{"formula": "SiO2", "sg": "Cc", "xc": "RPBE", "calculated electronic band gap [eV]": 6.5, "measured": "SiO2 (quartz, P3121): band gap 9.0 eV (approximate)"}
{"formula": "orthorhombic lead zirconate titanate 50/50 (Pb2ZrTiO6)", "sg": "Pmm2", "case": "under biaxial strain of +0.5% in the (001) plane", "xc": "LDA+U", "CBM effective mass [m₀]": 0.32}
{"formula": "rhombohedral SrPtZnGa", "sg": "R3m", "xc": "DFT (PBE)", "formation energy per atom [eV/atom]": -0.6}
{"formula": "double perovskite Ba2CaMoO6", "xc": "DFT (PBE)", "average volume per atom [Å3/atom]": 15, "measured": "volume 14.71 Å³/atom (diffraction)"}
{"formula": "hexagonal InGaSe2", "sg": "P6_3mc", "xc": "PET-OMat-S+D3(BJ) (machine-learned potential)", "Hill shear modulus [GPa]": 15.74, "isotropic Young's modulus in the Voigt–Reuss–Hill (VRH) scheme [GPa]": 40.18, "elastic stiffness coefficient c11 [GPa]": 72.38, "elastic stiffness coefficient c12 [GPa]": 24.50, "elastic stiffness coefficient c13 [GPa]": 11.82, "elastic stiffness coefficient c33 [GPa]": 42.21}
{"formula": "iridium (Ir)", "xc": "DFT-LDA", "incompressibility [GPa]": 406, "measured": "bulk modulus 355 GPa"}
{"formula": "dibismuth triselenide (Bi2Se3)", "case": "isolated sheet", "xc": "PBEsol+D3(BJ)", "ionization potential (IP) [eV]": 5.8}
{"formula": "Cu3Au-type NiPt3", "xc": "DFT (PBEsol)", "remark": "doubtful", "magnetic moment [Bohr magnetons per atom]": 0.3}
{"formula": "orthorhombic TiGe2O6", "sg": "C222", "xc": "DFT (PBEsol)", "crystal density [g cm⁻³]": 3.015, "mean nearest-neighbour distance [Å]": 1.747, "unit cell dimension a [Å]": 5.412, "lattice constant b [Å]": 9.735, "c-axis length [Å]": 6.045, "mean bond length between the Ti site and its 4 nearest neighbours [Å]": 1.798}
{"formula": "orthorhombic Pb2RuSnO6", "sg": "Pmm2", "xc": "MACE-MPA-0 (machine-learned potential)", "formation energy per atom [eV/atom]": -1.3}
{"formula": "tetragonal BaPbSn2O6", "sg": "P4/mmm", "xc": "DFT-LDA", "remark": "doubtful", "directionally averaged hole effective mass (harmonic mean) [m₀]": 1.380}
{"formula": "orthorhombic HfZr2NbO8", "sg": "Pmm2", "case": "under biaxial strain of -1% in the (001) plane", "xc": "MACE-MPA-0 (machine-learned potential)", "elastic strain energy [meV per atom]": 3.905, "average in-plane normal stress (+ tensile, − compressive) [GPa]": -5.543}
{"formula": "Ge2SbAlS5", "case": "isolated sheet, +1.6% in-plane biaxial strain", "xc": "DFT (PBEsol)", "mean nearest-neighbour distance [Å]": 2.589, "thickness d from the bottommost to the topmost atom [Å]": 12.08, "minimum first-shell distance around S [Å]": 2.393, "longest S–neighbour distance in the first coordination sphere [Å]": 2.857}
{"formula": "monoclinic Au2CuSn3", "sg": "C2/m", "xc": "DFT (PBE)", "density of states within about 0.4 eV of the Fermi energy [states/eV per atom]": 0.385}
{"formula": "tetragonal KMgSb", "sg": "P4/nmm", "case": "under biaxial strain of -3% in the (001) plane", "xc": "HSE06@PBE", "calculated electronic band gap [eV]": 2.1}
{"formula": "tetragonal CrTaN2", "sg": "P4/mmm", "case": "in the ferromagnetic phase", "xc": "DFT (PBEsol)", "magnetic moment [Bohr magnetons per atom]": 0.6}